Calculated properties

compound; symmetry; system; expt.; functional; remark; mean atomic volume [Å³ per atom]
SrMgNF; #160; -; -; DFT (LDA); doubtful: it relaxed to a cell whose proportions differ from the given one's by over 8%; 16.2
K₂Se; #43; -; K2Se (Fm-3m): volume 37.69 Å³/atom (diffraction); DFT (r2SCAN); -; 35.8
TiNbSSe₃; #156; -; -; HSE06+D3(BJ); -; 19.9
CdS; #186; -; CdS (F-43m): volume 24.81 Å³/atom (diffraction); PET-OMAD-S (machine-learned potential); -; 24.7
SnTeSe₄; #12; -; -; HSE06+D3(BJ); -; 25.1
Bi₃Pb₂K₄Sb; #8; -; -; PET-MAD-S 1.6 (machine-learned potential); -; 44.3
ordered Hg₀.₆Zn₀.₄Se; #44; -; -; Stillinger-Weber (force field); -; 25.9
In2SnSe; I-42d; -; -; PBE0-1/3; -; 32.5
Li2O; Pnma; -1.2% biaxial strain in the (001) plane; unstrained Li2O (Fm-3m): volume 8.26 Å³/atom (diffraction); DFT (PBEsol); -; 7.5
In3BP3Sb; Amm2; -; -; AM05; -; 23.4
MoB₃; #166; -; -; hybrid DFT (HSE06); -; 9.0
PbSnSSe; P2/m; -1.5% uniaxial strain along [100]; -; DFT (PBEsol); -; 25.9
Al₂CuAuSe₄; #82; -; -; CAM-B3LYP; -; 23.4
Rb2NbSeCl5; I4mm; -; -; DFT (PBEsol); -; 28.3
Mg2Zn2S3Te; Amm2; -1.2% uniaxial strain along [010]; -; hybrid DFT (HSE06); -; 23.5
Al₃Pd₂La; #191; -; volume 18.51 Å³/atom (diffraction); MACE-MPA-0 (machine-learned potential); -; 19.0